Simulation summary

Rb2MnCl4 (I4/mmm) by r²SCAN → max. atomic moment 4.41 Bohr magnetons, magnetization 0.00 T, energy advantage of parallel spin alignment over the best alternative arrangement -49 meV per magnetic atom; vs measured: ordered moment 4.4 μB (tetragonal, for Mn, 4.2 K)
TaTe4 (P4/mcc) by r²SCAN+rVV10 → heat of formation -0.28 eV atom⁻¹
Ba2VO4 (I4/mmm) by r²SCAN → volume 15.2 A^3/atom
Sc3Zr5Co4Si8 (Pm) by GGA-PBEsol → PBEsol orientation-averaged coefficient of linear thermal expansion α at 300 K in the full quasiharmonic approximation 8.2 10⁻⁶/K, fraction of the positive thermal expansion canceled by negative-Grüneisen modes at 300 K (PBEsol) 0.0 %
MnPtP (Pnma) by r²SCAN → volume 14.7 A^3/atom
KGd2CrS5 (Cmcm) by GGA-PBE → magnetization M 0.00 μB per atom
Au3Cd (Pm-3m) by r²SCAN → bulk elastic modulus 132 GPa
Nb5C4 (P-3m1), spin-restricted by GGA-PBE → heat of formation -0.55 eV atom⁻¹
LuGeCl7 (R-3) by HSEsol → theoretical direct band gap 6.04 eV, ρ_calc 2.66 g cm⁻³, formation energy ΔE_cp relative to the most competing phases 1 meV/atom
NbNiBe2 (R-3m) by r²SCAN → ρ_calc 6.40 g cm⁻³, formation energy ΔE_cp relative to the most competing phases 78 meV/atom, cohesive energy E_c 4.97 eV atom⁻¹, density of states at the Fermi energy 0.71 per eV per atom
BaMg(CO3)2 (R-3) by r²SCAN+rVV10 → magnetization M 0.00 μB per atom
CaCuSb (P63/mmc) by r²SCAN → bulk elastic modulus 58 GPa
La3AlO (Pm-3m) by r²SCAN → ρ_calc 5.97 g cm⁻³, formation energy ΔE_cp relative to the most competing phases -31 meV/atom, cohesive energy E_c 5.10 eV atom⁻¹, density of states at the Fermi energy 0.48 per eV per atom
BaMgGe (Pnma) by HSE → theoretical direct band gap 0.38 eV, ρ_calc 4.56 g cm⁻³, formation energy ΔE_cp relative to the most competing phases 45 meV/atom; vs measured: BaMgGe (anti-PbFCl type, P4/nmm): density 4.56 g/cm³ (from cell volume, X-ray)
UO2F2 (R-3m) by r²SCAN+rVV10 → ρ_calc 6.68 g cm⁻³, formation energy ΔE_cp relative to the most competing phases -97 meV/atom, cohesive energy E_c 6.16 eV atom⁻¹; vs measured: density 6.37 g/cm³ (computed from X-ray data)
MgBe2N2 (P-3m1) by r²SCAN, harmonic → lowest optical phonon frequency ω_opt(Γ) in r2SCAN (< 0 if imaginary) 329 cm⁻¹, frequency of the top phonon branch at Γ at the r2SCAN level, ignoring LO-TO splitting 812 cm⁻¹, lowest phonon frequency at cell-doubling wave vectors from r2SCAN (negative values denote imaginary modes) 216 cm⁻¹, frequency of the most unstable phonon mode from r2SCAN (negative, or 0 if all modes are stable) 0 cm⁻¹, highest frequency in the r²SCAN phonon dispersion 981 cm⁻¹, average phonon frequency (r2SCAN) 562 cm⁻¹
Mg3AsP (P3m1) by r²SCAN → heat of formation -0.77 eV atom⁻¹
InSn2Br5 (I4/mcm) by r²SCAN+rVV10 → magnetization M 0.00 μB per atom
Na6Ge2O7 (C2) by the RPA on the volume (on PBEsol's orbitals) → RPA atomic volume 13.73 A^3/atom
Ac4Cu3IrO12 (C2/m) by r²SCAN → max. atomic moment 0.68 Bohr magnetons
Y5Fe2O12 (C2) by r²SCAN+U → max. atomic moment 3.28 Bohr magnetons, magnetization 0.34 T, energy advantage of parallel spin alignment over the best alternative arrangement 1 meV per magnetic atom
FeSnSe2 (P-3m1) by GGA-PBE → volume 27.7 A^3/atom
Rb2Pt3Te4 (Fddd) by r²SCAN+rVV10 → bulk elastic modulus 24 GPa
Tl2Hg3Se4 (C2/c) by r²SCAN → ρ_calc 8.36 g cm⁻³, formation energy ΔE_cp relative to the most competing phases -22 meV/atom, cohesive energy E_c 2.09 eV atom⁻¹
KLi3S2 (P4/nmm), gap: HSE06, wavelength: 589, thickness: 500 by an independent-particle absorption spectrum (r²SCAN+rVV10, shifted to HSE06's gap) → theoretical absorption onset relative to the band gap 0.20 eV, spread in the absorption edge across light polarizations 0.10 eV, α(589 nm) 0.00 per μm, maximum theoretical power conversion efficiency (PCE) of a solar absorber layer 500 nm thick 0.0 %, n(589 nm) 1.97, Δn(589 nm) 0.016
Mg5CdSb4 (P3m1) by HSE → theoretical bandgap energy 0.32 eV
LiHfIrPb (F-43m) by r²SCAN → magnetization M 0.00 μB per atom
Bi2Al2Cr2O9 (Pbam) by r²SCAN → volume 12.3 A^3/atom
CsCdAuS2 (Cccm) by r²SCAN+rVV10 → volume 27.7 A^3/atom; vs measured: CsCdAuS2 (Cmme): volume 27.93 Å³/atom (diffraction)
KNi2S3 (R-3m) by r²SCAN → magnetization M 0.00 μB per atom
V5IrSi2 (P-4m2) by r²SCAN → volume 12.8 A^3/atom
KCrF3 (Fmmm) by r²SCAN+U → volume 14.5 A^3/atom; vs measured: KCrF3 (I4/mcm): volume 14.69 Å³/atom (diffraction)